WZrBaN4 [P21/m], (110) surface, 8.0 Å film
functional: mTASK
remark: doubtful: the cells may differ in a second way, such as a distortion that only some of them made, so their differences needn't come from the stated change
ionization energy: 3.21 eV

Zn2YbAs2 [P-3m1], (11-20) surface, 8.3 Å film
functional: r²SCAN
remark: doubtful
ionization energy: 3.46 eV

CaAg2SiSe4 [I222], (100) surface, 3.5 Å film
functional: GGA-PBEsol
ionization energy: 5.75 eV

TiGeTe6 [C2/m], sheet, 2 layers
functional: MS1
ionization energy: 4.79 eV

HgSbP [P3m1], (11-20) surface, 5.8 Å film
functional: EV93
ionization energy: 4.12 eV

AlCoCl6, zinc at the cobalt position (ZnCo) in a sheet, 1 in 4
functional: HSE
remark: doubtful
ionization energy: 8.50 eV

LaSeCl [Pnma], (100) surface, 18.8 Å film
functional: DFT-LDA
ionization energy: 5.98 eV

ZnCdMgS3 [P63mc], (10-10) surface, 10.3 Å film
functional: HSE03
ionization energy: 4.73 eV

MnAgO4 [P21/c], (010) surface, 12.5 Å film
functional: vdW-DF2
ionization energy: 6.82 eV

InSnAgSe3 [Cmcm], (010) surface, 13.4 Å film
functional: GGA-PBEsol
ionization energy: 4.92 eV

Pb3SnSe3Te [P4mm], (110) surface, 6.3 Å film
functional: HSE
ionization energy: 4.13 eV

BiAgF4 [I41md], (100) surface, 11.5 Å film
functional: GGA-PBEsol
ionization energy: 5.84 eV

Cd2OS [I-42d], (110) surface, 7.7 Å film
functional: DFT-LDA
ionization energy: 6.04 eV

scheelite NbCeO4, (001) surface, 11.2 Å film
functional: TASK
ionization energy: 2.92 eV

NaO [Immm], (100) surface, 12.5 Å film
functional: GGA-PBEsol
ionization energy: 3.08 eV

Ca5MnP4 [Cm], (010) surface, 4.0 Å film
functional: GGA-PBEsol
remark: not the ground state
ionization energy: 3.11 eV

CdVI4 [C2/m], nanosheet, 1 layer
functional: rVV10
ionization energy: 4.95 eV

Zn2Cd3SeTe4 [Imm2], (100) surface, 8.8 Å film
functional: GGA-PBEsol
ionization energy: 5.23 eV

In3Ga3SeTe5 [Cm], sheet, 1 layer
functional: r2SCAN+D3(BJ)
remark: doubtful
ionization energy: 5.30 eV

GeRhTe3 [R-3], nanosheet, 2 layers
functional: HSE06+D3
ionization energy: 5.19 eV

Rb2NaZrOF5 [I4mm], (100) surface, 6.1 Å film
functional: r²SCAN
ionization energy: 6.42 eV

SnCaO3 [Cmcm], (110) surface, 6.0 Å film
functional: mBEEF
ionization energy: 5.48 eV
expt.: SnCaO3 (Pnma): ionisation energy = 8.207 eV (film, 17 nm, in situ UPS)

Sn2Pb5S7 [P-1], (010) surface, 13.0 Å film
functional: SOGGA
ionization energy: 4.29 eV

Hg4CdS5 [Cm], (010) surface, 4.2 Å film
functional: HSEsol
ionization energy: 6.17 eV

BaSO4 [Pnma], (100) surface, 8.8 Å film
functional: GGA-PBEsol
ionization energy: 6.09 eV

Bi3SbS6 [Cmc21], (110) surface, 8.5 Å film
functional: GGA-PBEsol
ionization energy: 5.16 eV

SiGe [Pnnm], (010) surface, 11.8 Å film, hydrogen-capped
functional: rMS-RPBEl
ionization energy: 4.51 eV

Y2MgF8 [C2/m], (001) surface, 12.9 Å film
functional: HISS
ionization energy: 10.34 eV

TiZrO4 [P-421m], (100) surface, 9.4 Å film
functional: rSCAN
ionization energy: 7.85 eV

γ-InSe [R3m], nanosheet, 2 layers
functional: r2SCAN+D3(BJ)
ionization energy: 5.91 eV

HfSe2, tellurium at the selenium position (TeSe) in a sheet, 1 in 32
functional: HSE
ionization energy: 6.09 eV

Sr2P2O7 [C2/m], (110) surface, 17.0 Å film
functional: HSE12s
ionization energy: 6.85 eV